- TiRhCu2 [P4/mmm]: PBEsol formation energy per atom -0.30 eV atom⁻¹
- KAlSe2O8 [C2/m, no. 12]: DD-r2SCANH calculated VBM–CBM gap 8.13 eV
- cesium potassium lithium phosphide Cs3KLi2P2 [Pm, no. 6]: HSE06 calculated direct band gap 1.645 eV
- PtSSe [C2/m, no. 12]: optPBE-vdW formation energy per atom -0.40 eV atom⁻¹
- barium aluminum tantalum oxide Ba2AlTaO6 [Fm-3m, no. 225], 15 GPa: GW (G0W0 from PBEsol) calculated VBM–CBM gap 5.41 eV
- titanium tin platinum sulfide TiSnPtS6 [R3, no. 146], 6 GPa: rVV10 cell volume per atom 18.9 Å³ per atom
- scandium sulfide Sc2S3 [C2/m, no. 12], -0.75% uniaxial deformation along [010]: LDA calculated direct band gap 1.020 eV [experiment: Sc2S3 (Fddd): optical gap 2.53 eV (at an unstated temperature, by diffuse reflectance, on a powder)]
- AlGaO2Cl2 [Pmm2, no. 25]: HSE06+D3 cell volume per atom 15.7 Å³ per atom
- Lu2AsTe [R3m, no. 160]: SCAN+rVV10 DOS within ~0.2 eV of E_F 0.430 states/eV per atom, mean Fermi speed 4.472 10⁵ m/s
- Heusler TiCu2Al, +3% uniaxial deformation along [110]: vdW-DF2 DOS within ~0.2 eV of E_F 0.493 states/eV per atom, mean Fermi speed 4.281 10⁵ m/s, ΔE vs. the undeformed cell 4.394 meV/atom, σ (uniaxial, tension positive) 3.578 GPa
- Zr2CSi [Pmn2_1, no. 31]: PBEsol frequency of the lowest Γ-point optical mode (negative values denote imaginary frequencies) 95.17 cm-1
- wurtzite BAs [P63mc], +1% biaxial strain in the (10-10) plane: DD-r2SCANH calculated VBM–CBM gap 1.70 eV [experiment: unstrained BAs (zincblende, F-43m): band gap 1.82 eV]
- Sc2PdAuAg2 intermetallic [Amm2, no. 38]: r²SCAN cell volume per atom 18.0 Å³ per atom
- SrSb2SnO6 [R3, no. 146], +3% uniaxial deformation along [0001]: evGW@r2SCAN calculated direct band gap 5.406 eV
- tungsten hafnium oxide WHfO4 [Imm2, no. 44]: PBEsol DOS within ~0.2 eV of E_F 0.526 states/eV per atom, G_Hill 13.64 GPa, Young's modulus (Voigt–Reuss–Hill average) 39.57 GPa, Poisson's ratio ν_H in the Hill approximation 0.451, polycrystalline longitudinal elastic wave velocity v_l 5.047 km s⁻¹, polycrystalline transverse sound velocity 1.505 km s⁻¹
- CaMg2Pd3 intermetallic [P4/mmm, no. 123]: optPBE-vdW formation energy per atom -0.71 eV atom⁻¹